First-principles data

formula	symmetry	system	experiment	theory	remark	result
CH7N7O4	Pc	+1.2% biaxial strain in the (001) plane	-	rVV10	doubtful	conduction-band effective mass 6.69 m0
trigonal Sn3S2Te4	P3m1	-	-	r2SCAN+D3(BJ)	-	calculated E_g 0.00 eV
GeH3Cl	Cmc21	+2% biaxial strain in the (001) plane, other dimensions held	-	DFT (LDA)	-	calculated E_g 4.40 eV
tetragonal CdHg4S5 (cadmium mercury sulfide)	I-4	-	-	vdW-DF2	-	G_H 11.94 GPa; Hill Young's modulus E_H 32.66 GPa; elastic constant C11 53.84 GPa; elastic constant C12 32.71 GPa; elastic constant C13 37.09 GPa; elastic constant C33 49.42 GPa
tetragonal Pb2SnNbO6 (lead tin niobium oxide)	P4/mmm	-	-	DFT-PBEsol	-	cell volume per atom 13.5 Å^3/atom
NiSeS	P213	-	-	PBEsol+DMFT	-	maximum long-time d-shell magnetic moment in the paramagnetic phase 0.272 Bohr magnetons; maximum equal-time d-shell moment 1.067 Bohr magnetons; effective mass enhancement 1.535
monoclinic Ag-Sn-Bi compound AgSn2Bi	P21/m	-	-	DFT (r2SCAN)	-	calculated E_g 0.00 eV
tetragonal YMn2SnSi (yttrium manganese tin silicide)	I4mm	-	-	PBEsol+DMFT	not the ground state	maximum long-time d-shell magnetic moment in the paramagnetic phase 2.324 Bohr magnetons; maximum equal-time d-shell moment 2.844 Bohr magnetons
tetragonal Rb5RhTeO2	P4/mmm	in the Rb5RhSeO2 lattice	-	SevenNet-l3i5+D3(BJ) (machine-learned potential)	-	bulk modulus 27 GPa
cubic CaRhAs (calcium rhodium arsenide)	P213	-	-	SevenNet-0 (machine-learned potential)	-	cell volume per atom 21.9 Å^3/atom
tetragonal Nd-Pd-Sn compound NdPd2Sn2	I4/mmm	-	-	hybrid DFT (HSE06)	doubtful: the run may have ended in a false, metastable or unconverged electronic or spin state	net spin moment 0.75 μB per atom
CoCrS2Br2	-	two-dimensional (2D) nanosheet, ε = +2% along the shortest lattice translation, zero transverse strain	-	hybrid DFT (HSE06)	-	EA 5.25 eV
orthorhombic Ba-Mg-Au-Zn compound BaMgAu2Zn	F222	chemically ordered, I-4m2	-	DFT-PBEsol	-	cell volume per atom 23.1 Å^3/atom
AgZnTaO4	I-4	-	-	DFT-PBEsol	-	cell volume per atom 16.2 Å^3/atom
NiTa2O6	P42/mnm	-	-	PBE0	-	net spin moment 0.22 μB per atom
hexagonal silica	P6322	-1% [1-100] uniaxial strain	unstrained SiO2 (amorphous): refractive index 1.46 (infrared); unstrained SiO2 (α-quartz, P3121): exciton binding energy 0.6 eV (single crystal, approximate, absorption edge minus first exciton peak)	HSE06+BSE	-	binding energy of the lowest zero-momentum exciton 1.347 eV; n_BSE(589 nm) 1.517
CsRb2Ag3As2	R-3m	-4.5% biaxial strain in the (0001) plane, other dimensions held	-	DFT (r2SCAN)	-	conduction-band effective mass 0.25 m0
monoclinic In4Ga2AlAs7 (indium gallium aluminum arsenide)	C2	-0.8% (001) biaxial strain	-	hybrid DFT (HSE06)	-	cell volume per atom 25.6 Å^3/atom
LuCoGa5	P4/mmm	+1.6% uniaxial strain along [110]	-	MACE-MPA-0 (machine-learned potential)	-	cell volume per atom 17.0 Å^3/atom
kesterite-type CZTS	-	-3.6% [110] uniaxial strain	unstrained Cu2ZnSnS4 (I-4): volume 20.02 Å³/atom (293 K, diffraction)	SG4	-	cell volume per atom 19.1 Å^3/atom
trigonal HfMo3Cr2N6 (hafnium molybdenum chromium nitride)	P3m1	-	-	MACE-MPA-0 (machine-learned potential)	-	G_H 147.9 GPa; Hill Young's modulus E_H 386.2 GPa; elastic constant C11 484.4 GPa; elastic constant C12 200.4 GPa; elastic constant C13 257.3 GPa; elastic constant C33 621.4 GPa
cubic ZrIrAs (zirconium iridium arsenide)	P-43m	-	-	DFT-PBEsol	-	ΔH_f -0.52 eV per atom
cubic Ta-Ru-In compound TaRu2In	Fm-3m	+4.5% [110]/[001] shear strain	-	r2SCAN+SOC	doubtful: the average over energy may be far from the value at the Fermi level itself, and can even change the other way	density of electronic states g(E) within roughly 0.2 eV on either side of the Fermi level 0.112 states/eV per atom
monoclinic C20H14S2	P21/c	external pressure of 1 GPa	C20H14S2 (P21/c) at ambient pressure: volume 10.11 Å³/atom (93 K, diffraction)	PET-OMat-S+D3(BJ) (machine-learned potential)	-	cell volume per atom 9.3 Å^3/atom
hexagonal InCuAl2O4 (indium copper aluminum oxide)	P-6m2	-	-	DFT-PBEsol	-	ΔH_f -2.20 eV per atom
tetragonal Sr2Y2O5 (strontium yttrium oxide)	P4/mmm	-	-	DFT-PBEsol	-	ΔH_f -3.10 eV per atom
TaCoNiAl5	Pmm2	-	-	MACE-MPA-0 (machine-learned potential)	-	cell volume per atom 13.9 Å^3/atom
ScCuS2O8	C2/m	-	-	DFT-PBEsol	-	ΔH_f -1.82 eV per atom
rhombohedral Ru-Rh-Ni-Ga compound Ru2RhNi2Ga5	R-3m	+1% [0001] uniaxial strain	-	PET-OMat-S (machine-learned potential)	-	cell volume per atom 13.4 Å^3/atom
In6MoO12	R-3	-	-	PET-OMat-S (machine-learned potential)	-	G_H 59.42 GPa; Hill Young's modulus E_H 157.0 GPa; elastic constant C11 213.9 GPa; elastic constant C12 105.8 GPa; elastic constant C13 108.8 GPa; elastic constant C33 245.2 GPa
trigonal BaSrCo4O8 (barium strontium cobalt oxide)	P-3	-1.5% [0001] uniaxial strain	-	DFT-PBEsol	-	average transverse strain 0.483 %
monoclinic Be2HgZnTeSe3	Cm	+1.6% (001) biaxial strain	-	DFT-PBEsol	-	conduction-band effective mass 0.10 m0